Calculated properties

r²SCAN+rVV10 run on Zn2CdS3 in Cc finished: ρ_calc = 4.46 g/cc, energy above the convex hull of competing phases = 9 meV atom⁻¹, atomisation energy per atom = 3.22 eV atom⁻¹
HSE06 hybrid DFT run on Ga2MgSiN4 in I-42m finished: calculated bandgap = 4.22 eV
r2SCAN meta-GGA run on NbSc35Sb18P18 in P3m1 finished: net spin moment = 0.00 Bohr magnetons per atom
r2SCAN meta-GGA run on perovskite thulium nickelate in Pnma finished: V/N = 10.2 Å^3/atom; vs expt.: TmNiO3 (P21/c): volume 10.44 Å³/atom (diffraction)
r²SCAN+rVV10 run on La3BaTe4 in R-3m finished: net spin moment = 0.00 Bohr magnetons per atom
r²SCAN+rVV10 run on LaNi4B in P6/mmm finished: formation enthalpy = -0.38 eV atom⁻¹
HSE06 hybrid DFT run on Bi2SeS2 in Pnma finished: calculated smallest valence-to-conduction band separation at the same k-point = 1.81 eV, calculated Eg^SOC = 1.34 eV, ρ_calc = 6.87 g/cc, energy above the convex hull of competing phases = 6 meV atom⁻¹
r2SCAN meta-GGA run on MgMoO4 (magnesium molybdate) in P-1 finished: calculated smallest valence-to-conduction band separation at the same k-point = 3.05 eV; vs expt.: MgMoO4 (C2/m): band gap 4.97 eV (single crystal, optical absorption edge)
an optimally tuned hybrid (PBE-based) run on layered antiperovskite Li7O2Br3 in I4/mmm finished: tuned short-range exact-exchange mixing parameter = 32.8 %, Wannier spread Ω of the orbital used for tuning = 1.00 Å²
a hydrogen-like model (on r²SCAN+rVV10's band mass) run on CdSnSbP in Cc, Cu on Cd's site (remark: a hydrogen-like estimate) finished: defect acceptor level above the valence band edge = 0.02 eV, trap depth of the deepest defect level, relative to the nearest band edge = 0.02 eV
optB86b-vdW run on Ga2HgSe2 in R-3m finished: V/N = 27.1 Å^3/atom
r2SCAN meta-GGA run on Bi15Ba8AsO48 in P312 finished: calculated bandgap = 1.73 eV
r2SCAN meta-GGA run on Zn2CaN2 in P-3m1 finished: smallest principal value of the conduction-band effective mass tensor = 0.17 m_e, electron effective mass in the heaviest direction = 0.17 m_e, interband spacing to the next-higher band at the electron band edge = 2.59 eV, smallest splitting between the lowest and next conduction bands near the conduction band minimum = 2.49 eV, abs(Ec↑ − Ec↓) = 0.00 eV, smallest principal effective mass of holes = 0.57 m_e
r2SCAN meta-GGA run on Zr3Zn3N in Fd-3m, interstitial H finished: binding energy of a single interstitial H atom = 0.71 eV, volume change on inserting one H atom = 0.2 Å^3, change in total magnetic moment of the cell on adding one H atom = 0.00 Bohr magnetons
r2SCAN meta-GGA run on Ir5RhV2(110) surface in P4/mmm finished: work function = 4.60 eV
r2SCAN meta-GGA run on Y4C5 in Pbam, (110) surface finished: surface energy σ = 1.15 J/m2
r²SCAN+rVV10 run on PtBi24Sb7S48(010) surface in P1 finished: surface energy σ = 0.32 J/m2
r²SCAN+U run on Cr7Ba8AsF40 in P1 (remark: the magnetic order is undecided) finished: maximum local moment m_max = 2.38 Bohr magnetons, saturation magnetic polarisation Js = 0.04 T, energetic preference for ferromagnetism over the lowest-lying alternative ordering = -1 meV per magnetic atom
HSE06 hybrid DFT run on In8Zn7HgP8S8 in P1 finished: net spin moment = 0.00 Bohr magnetons per atom
r²SCAN+rVV10 run on YCl (yttrium monochloride) in R-3m finished: formation enthalpy = -1.82 eV atom⁻¹
r²SCANh run on MnV2O5 in Cmcm finished: calculated smallest valence-to-conduction band separation at the same k-point = 2.83 eV, ρ_calc = 3.78 g/cc, energy above the convex hull of competing phases = 3 meV atom⁻¹
r2SCAN meta-GGA run on HfZrN in P-3m1 finished: ρ_calc = 9.85 g/cc, energy above the convex hull of competing phases = 24 meV atom⁻¹, atomisation energy per atom = 6.96 eV atom⁻¹, total DOS at the Fermi energy = 0.85 per eV per atom
r²SCAN+rVV10 run on Pd5Hf in Cmmm finished: modulus of rigidity = 78 GPa, modulus of elasticity = 206 GPa
HSE06 hybrid DFT run on nickel orthosilicate olivine finished: calculated bandgap = 5.13 eV